First-principles data

cobalt(II) pyroarsenate (Co2As2O7) (C2/m), at a pressure of 15 GPa by hybrid DFT (HSE06) (remark: doubtful: the run may have ended in a false, metastable or unconverged electronic or spin state) => theoretical band gap 3.65 eV
HfZr2Ru3 (P4/mmm) by hybrid DFT (HSE06) => theoretical band gap 0.00 eV
Cd3Zn3S5Se (P3m1), cell parameters taken from Mg3Zn3S5Se by DFT (r2SCAN) => theoretical band gap 1.90 eV
ordered Mg0.25Hg0.75S0.75Se0.25 (R3m) by r2SCAN50+SOC => theoretical band gap 2.61 eV
2H-copper(I) aluminate by TASK => theoretical band gap 2.71 eV
ordered Mg0.5Hg0.5Se (I-42d), [001] axis strained uniaxially by +2% by DFT-LDA => theoretical band gap 0.62 eV
zinc blende ZnS (F-43m), (111)-plane biaxial strain: -2% by HSEsol => theoretical band gap 3.27 eV; vs experiment: unstrained ZnS (F-43m): band gap = 3.7 eV (295 K, optical transmission)
barium hexafluoronickelate(IV) (BaNiF6) (R-3m) by MS-B86bl => theoretical band gap 2.15 eV
calcium ferrite-type strontium indium oxide, +2.4% [001] uniaxial strain, lateral dimensions fixed by hybrid DFT (HSE06) => theoretical band gap 3.36 eV; vs experiment: unstrained SrIn2O4 (tunnel structure, Pnma): band gap = 3.6 eV
TiRuNiAl (F-43m), cell parameters taken from TiRuRhAl by mTASK => theoretical band gap 0.00 eV
beryllia (BeO) (P6_3/m), at a pressure of 1.5 GPa by hybrid DFT (HSE06) => theoretical band gap 8.31 eV; vs experiment: BeO (P63mc) at ambient pressure: band gap = 10.59 eV (ground-state structure, not zinc-blende)
stannite Cu2MnSnSe4 (I-42m) by hybrid DFT (HSE06) (remark: doubtful) => theoretical band gap 0.76 eV; vs experiment: Cu2MnSnSe4 (kesterite, I-4): band gap = 0.88 eV (direct)